DFT results

compound & space group & theory & result & experimental value \\
\hline
CuAl7 & Fm-3m & vdW-DF3-opt1 & calculated band-gap energy 0.00 eV & - \\
monoclinic Mg$_{2}$Nb$_{2}$O$_{7}$ & C2/m, no. 12 & SevenNet-0 (machine-learned potential) & V/N 14.1 A^3/atom & - \\
tetragonal BMg$_{3}$N$_{3}$ & P4/mmm, no. 123 & AM05 & V/N 10.7 A^3/atom & BMg3N3 (P63/mmc): volume = 12.46 Å³/atom (diffraction) \\
orthorhombic ordered Mo$_{0.5}$W$_{0.5}$Al$_{2}$ & Cmmm, no. 65 & r2SCAN & electronic DOS in a window of about ±0.2 eV centered on the Fermi energy 0.802 states/eV per atom & - \\